C4H4FN3O (P21/c): calculated and measured properties

Volume
- calculated, MACE-MPA-0+D3(BJ) (machine-learned potential): 10.05 Å³/atom
- calculated, r²SCAN+D3(BJ): 9.186 Å³/atom
- calculated, rVV10: 9.323 Å³/atom
- calculated, r²SCAN+rVV10: 9.05 Å³/atom
- calculated, HSE06+D3: 9.418 Å³/atom
- lab: 9.46 Å³/atom (150 K, diffraction)